Experimentally, W17O47 (P2/m) has a volume of 13.41 Å³/atom (diffraction). PBEsol gives W17O47 [P2/m] a volume per atom of 13.4 Å³/atom. HSE06 gives CrGeO3 [Pmma] (ISPIN = 1) a density of states N(E) averaged over approximately EF ± 0.2 eV of 0.284 states/eV per atom. PBEsol gives LuIrAl [P-62m] a ΔEf of -0.92 eV atom⁻¹. r2SCAN gives CuGe [P213] a density of states N(E) averaged over approximately EF ± 0.2 eV of 0.338 states/eV per atom. HSE06 gives hcp copper ((0001) plane strained biaxially by +4.5%, remaining dimensions unchanged) a density of states N(E) averaged over approximately EF ± 0.2 eV of 0.240 states/eV per atom, an average vF of 13.78 10⁵ m/s, a strain energy Es of 31.99 meV atom⁻¹ and an average in-plane normal stress (+ tensile, − compressive) of 10.26 GPa. evGW@r²SCAN gives YInCu2Te4 [P2/m] a calculated bandgap of 0.28 eV. rev-vdW-DF2 gives Ti2SnHfS8 [P3m1] a volume per atom of 20.7 Å³/atom. HSE06 predicts that InAlPSb [P2221] has a calculated Eg^dir of 0.928 eV.